Simulation summary

* tetragonal AuLuTe2 (P-42_1m, No. 113): r²SCAN+rVV10 static dielectric constant 19.8
* orthorhombic NbTiB4 (Immm, No. 71): r2SCAN formation energy -0.96 eV per atom
* La2ZnO4 (I4/mmm): HSE06 calculated band gap 2.03 eV
* cubic InRh2Lu (Fm-3m, No. 225): PBEsol mean linear thermal expansion at 300 K in the full quasi-harmonic approximation by PBEsol 10.7 10⁻⁶/K, share of the other modes' expansion at 300 K that stiffening modes cancel, by PBEsol 0.0 %
* orthorhombic Li3NaS2 (Pmc2_1, No. 26): r²SCAN+rVV10 density 1.89 g/cm³, energy above competing phases 42 meV/atom, cohesive energy 3.44 eV/atom
* RaSbO3 (Fm-3m): r2SCAN formation energy -2.13 eV per atom
* trigonal CdBaLi2P2 (P3m1, No. 156): r2SCAN calculated least direct gap 1.21 eV
* Be2TiO4 (P21212), temperature: 300: r2SCAN lattice thermal conductivity in its best direction at 300 K by the Boltzmann equation in r2SCAN 13.69 W/(m K), lattice thermal conductivity in its worst direction at 300 K by the Boltzmann equation in r2SCAN 10.25 W/(m K), ratio of the best direction's lattice thermal conductivity to the worst's at 300 K by the Boltzmann equation in r2SCAN 1.34, mean lattice thermal conductivity with one isotope of each element at 300 K by the Boltzmann equation in r2SCAN 12.62 W/(m K), mean width of the phonons, as a share of their frequency, at 300 K by the Boltzmann equation in r2SCAN 1.4 %, share of the lattice thermal conductivity that is tunnelling between modes at 300 K by the Boltzmann equation in r2SCAN 4 %
* ZnCN2 (R3m): HSE06 calculated least direct gap 4.62 eV
* RbOH·H2O (Cm): r2SCAN magnetic moment 0.00 μB per atom
* monoclinic Bi2TlRbS4 (P2/m, No. 10): QSGW calculated band gap 1.82 eV
* CsCl-type AlIr: PBEsol phonon-limited resistivity at 300 K along the best direction, with spin-orbit coupling 4.66 μΩ cm, ratio of the highest to the lowest resistivity by direction, with spin-orbit coupling 1, phonon-limited resistivity at 77 K by Ziman's formula, with spin-orbit coupling 0.72 μΩ cm, rise of the phonon-limited resistivity with temperature at 300 K, with spin-orbit coupling 0.378 % per K, Drude lifetime of the electrons at 300 K, with spin-orbit coupling 65.6 fs, plasma energy in PBEsol, with spin-orbit coupling 4.00 eV
* tetragonal silver tantalate: HSE06 calculated band gap 3.33 eV
* tetragonal TaO2I2 (I4/mmm, No. 139): PBE density 5.33 g/cm³, energy above competing phases 177 meV/atom, cohesive energy 4.93 eV/atom, states at Fermi level 0.96 per eV per atom
* trigonal Pb3I2Cl4 (P-3m1, No. 164): r²SCAN+rVV10 density 5.62 g/cm³, energy above competing phases 41 meV/atom, cohesive energy 3.12 eV/atom
* monoclinic indium(III) bromide (C2/m, No. 12): an independent-particle absorption spectrum (r²SCAN+rVV10, shifted to HSE06's gap) birefringence at 589 nm 0.028, refractive index at 589 nm 2.06, calculated height of the onset of absorption above the band gap 0.18 eV
* cubic Rh7Ca4P6 (Im-3m, No. 229): a learned potential, at 300 K with vibrations, on a structure that the potential relaxed and DFT didn't volume at 300 K with vibrations by a learned potential 15.81 Å³ per atom
* BaThO3 (P4/mbm): r2SCAN volume 18.4 Å³ per atom; vs observed: BaThO3 (Pm-3m): volume 17.98 Å³/atom (diffraction)
* KPd2O3 (R-3m): r2SCAN (remark: without LO-TO splitting) highest zone-center phonon 552 cm⁻¹
* trigonal CuLaAsI (P-3m1, No. 164): r²SCAN, of the electrons alone, at long wavelengths refractive index 2.923, birefringence 0.709
* hexagonal PbAu2Sb (P-6m2, No. 187): r²SCAN+rVV10 volume 24.2 Å³ per atom
* PdP4 (P21/c): r2SCAN magnetic moment 0.00 μB per atom
* monoclinic AgTcP4 (C2/m, No. 12): r2SCAN volume 17.2 Å³ per atom
* Ba2CuRhN2 (Pmmm): PBEsol density 6.70 g/cm³, states at Fermi level 0.42 per eV per atom
* rhombohedral BiRbTeS (R3m, No. 160): HSE06 calculated band gap 2.01 eV
* Cs2ZrO3 (Cmcm): HSE06 calculated band gap 5.41 eV
* tetragonal LiCsO (I4/mmm, No. 139): r²SCAN+U formation energy -1.49 eV per atom
* rhombohedral ZnThPN (R-3m, No. 166): PBEsol (remark: without LO-TO splitting) highest zone-center phonon 509 cm⁻¹
* cubic IrMg2H7 (Fm-3m, No. 225): r2SCAN magnetic moment 0.00 μB per atom
* rhombohedral RaNaF3 (R-3c, No. 167): r²SCAN+rVV10 calculated band gap 7.17 eV
* tetragonal BiSnNa2 (P4/mmm, No. 123): r²SCAN+rVV10 calculated band gap 0.00 eV
* TlF (Imm2): r²SCAN+rVV10 formation energy -1.86 eV per atom; vs observed: TlF (Pbcm): formation enthalpy -325 kJ/mol (298 K)